{"formula": "Mo2SeS3", "sg": "P6_3/mmc", "xc": "DD-RSH-CAM with spin-orbit coupling", "computed band gap [eV]": 1.38, "lab value": "Mo2SeS3 (alloy, P63/mmc): optical gap = 1.79 eV (1 layer, photoluminescence)"}
{"formula": "ZnInAlO4", "sg": "Cmcm", "xc": "G0W0 with spin-orbit coupling", "computed band gap [eV]": 4.04}
{"formula": "AgCuGa2Se4", "sg": "I-4", "xc": "DD-r²SCANH with spin-orbit coupling", "computed band gap [eV]": 1.24}
{"formula": "Y7ScIn8Te16", "sg": "R-3m", "xc": "HSEsol", "computed band gap [eV]": 0.00}
{"formula": "PdGa24B7N32", "sg": "P1", "xc": "HSE06", "computed band gap [eV]": 1.53}
{"formula": "Ba5Nb2O10", "sg": "Cmc2_1", "xc": "HSE06", "computed band gap [eV]": 4.17}
{"formula": "pyrochlore Ho2Mn2O7", "xc": "HSE06", "remark": "4f levels left out", "computed band gap [eV]": 2.77}
{"formula": "Na2GaBO4", "sg": "I-4", "xc": "HSE06", "computed band gap [eV]": 5.71}
{"formula": "Ca7PbPd8Te8O48", "sg": "P-3", "xc": "r²SCANh", "computed band gap [eV]": 2.47}
{"formula": "PbZrO3", "sg": "Pbam", "xc": "DD-RSH-CAM with spin-orbit coupling", "computed band gap [eV]": 4.09}
{"formula": "Ba2Ta2O7", "sg": "Immm", "xc": "G0W0 with spin-orbit coupling", "computed band gap [eV]": 4.10}
{"formula": "YUPt6", "sg": "P4/mmm", "xc": "r2SCAN", "computed band gap [eV]": 0.00}